Computed values

Compound & Symmetry & Case & Functional & Remark & Result & observed \\
\hline
MgSiO₃ & R3c & (0001) in-plane biaxial strain of +1.2% & RPBE & - & me* 0.43 mₑ & - \\
Ga2AsBi & P-4m2 & -2.25% biaxial strain in the (110) plane & DFT-PBE & - & out-of-plane strain normal to (110) 2.000 % & - \\
NbWO₅ & Amm2 & - & CHGNet 0.3.0 (machine-learned potential) & - & atomic volume 14.3 A^3/atom & - \\
Pb₂SnSe₂Te & Imm2 & - & DFT-PBEsol & - & E_f -0.43 eV atom⁻¹ & - \\
PbI2 & - & sheet & TPSS & without LO-TO splitting & ω_max(Γ) 118 1/cm & - \\
layered LiCoO₂ & - & uniaxial strain ∥ [0001]: +3% & DFT (LDA) & - & computed minimum direct energy gap 0.872 eV & - \\
InAuP2 & P-4m2 & on the lattice of InGaP2 & DFT-PBE & - & mean distance to the closest neighbouring atom 2.447 Å; average Au-site bond length (4 nearest neighbors) 2.409 Å & - \\
Cu₂AuAl & Fm3̄m & P = 2.5 GPa & EAM (force field) & without LO-TO splitting & ω_max(Γ) 253 1/cm & - \\
Zn2Sn3O8 & C2/m & at 1.5 GPa & rigid-ion Morse (force field) & - & atomic volume 12.1 A^3/atom & - \\
TaNb₆N₇ & P6̄m2 & - & DFT-PBE & - & E_f -1.17 eV atom⁻¹ & - \\
Sn₂Ge₅Si & P3m1 & [0001]–[112̄0] shear strain: +2.4% & DFT-PBEsol & - & electronic density of states near the Fermi level (within about 0.2 eV) 0.121 states/eV per atom; strain energy Es 1.361 meV atom⁻¹; shearing stress 0.727 GPa & - \\
In₂AlP₂As & P3m1 & - & DFT-PBEsol & - & atomic volume 24.5 A^3/atom & - \\
AlB3As4 & P-43m & -4.5% biaxial strain in the (001) plane & DFT-PBEsol & - & strain energy Es 50.03 meV atom⁻¹; average in-plane stress (tensile positive) -11.70 GPa & - \\
NaLiB₂O₄ & I4̄ & uniaxial strain ∥ [110]: -3.6% & DFT-PBE & - & strain energy Es 6.199 meV atom⁻¹; axial stress under uniaxial loading (tensile positive) -6.381 GPa & - \\
Ba₂MnHgS₄ & P4/mmm & - & PET-OMat-S (machine-learned potential) & - & C11 64.81 GPa; C12 19.14 GPa; C13 12.06 GPa; C33 52.09 GPa; C44 -4.35 GPa & - \\
Ca₂TiGeO₆ & P4/mmm & - & DFT-PBEsol & - & lattice parameter along the a axis 3.810 Å; c-axis lattice parameter 7.529 Å; crystallographic density Dx 4.508 g cm⁻³; mean distance to the closest neighbouring atom 2.032 Å & - \\
TaIrSi2 & Pmn21 & +3% biaxial strain in the (001) plane, other dimensions held & DFT-PBE & - & electronic density of states near the Fermi level (within about 0.2 eV) 0.453 states/eV per atom; strain energy Es 34.16 meV atom⁻¹; average in-plane stress (tensile positive) 11.63 GPa & - \\
SnSi₄ & C2/m & - & DFT-PBEsol & - & atomic volume 22.5 A^3/atom & - \\
KNaGeAs₂ & Ima2 & (001) in-plane biaxial strain of -0.5% & PET-OMAD-S+D3(BJ) (machine-learned potential) & - & atomic volume 25.9 A^3/atom & - \\
Sr₂CuWO₆ & I4/m & - & rSCAN & - & highest spin magnetic moment among all atomic sites 0.683 μB & ordered moment 0.57 μB (for Cu, at 3 K, by neutron diffraction, on a powder) \\
Al2Ga2AsPSb2 & Pm & - & rSCAN & - & atomic volume 25.2 A^3/atom & - \\
PbZn₃SeSTe₂ & Cm & - & DFT-PBE & - & hole effective mass (harmonic mean over directions) 0.777 mₑ; shear modulus (VRH average) 13.50 GPa; E_Hill 35.99 GPa; νH 0.333; isotropic aggregate VP 3.089 km/s & - \\
TiO₂(B) & - & - & GFN1-xTB (tight binding) & - & atomic volume 10.6 A^3/atom & TiO2 (P42/mnm): volume 10.38 Å³/atom (diffraction) \\
HfTaC₂ & P4̄m2 & (100) in-plane biaxial strain of +1% & DFT-PBEsol & - & electronic density of states near the Fermi level (within about 0.2 eV) 0.332 states/eV per atom; ⟨vF⟩ 5.953 10⁵ m/s; strain energy Es 2.901 meV atom⁻¹; average in-plane stress (tensile positive) 3.250 GPa & - \\